## orthorhombic C$_{6}$H$_{15}$Cl$_{3}$CuN$_{2}$O (No. 33), at 1.5 GPa
rVV10 results
lattice constant a: 15.71 Å
lattice constant b: 7.299 Å
lattice constant c: 8.817 Å
density: 1.978 g/cm³
mean distance to the nearest neighbour: 1.239 Å
shortest distance from O to its first shell of neighbours: 0.996 Å
experimental value: C6H15Cl3CuN2O (Pna21): a = 15.847, b = 7.682, c = 8.976 Å (93 K, diffraction, on the paper's own axes)

## ZnSiP2 (Pna21), -1.5% uniaxial strain along [100]
r2SCANh results
calculated smallest direct gap: 2.094 eV
median energy of the optical transitions: 5.444 eV
experimental value: unstrained ZnSiP2 (I-42d): smallest direct gap 3.03 eV (80 K, thermoreflection)

## tetragonal Ba$_{2}$OSrTl (No. 123)
r²SCAN results
calculated band gap: 0.00 eV

## monoclinic MoPtS$_{4}$ (No. 12)
SCAN results
remark: doubtful: it includes the strain energy of another functional's geometry
energy of formation: -0.44 eV/atom

## orthorhombic carbon ditelluride (No. 60), -2.4% biaxial strain in the (001) plane
LDA results
calculated band gap: 0.91 eV

## orthorhombic PtSiZr (No. 62), +1.2% uniaxial strain along [100]
MACE-MPA-0 (machine-learned potential) results
volume: 16.7 Å³/atom
experimental value: unstrained PtSiZr (Pnma): volume 16.17 Å³/atom (295 K, diffraction)

## trigonal BiNb$_{2}$Te$_{3}$ (No. 164)
rev-vdW-DF2 results
calculated band gap: 0.00 eV

## orthorhombic Al$_{5}$Sb$_{3}$Te$_{3}$ (No. 25)
HSE06 results
calculated smallest direct gap: 1.603 eV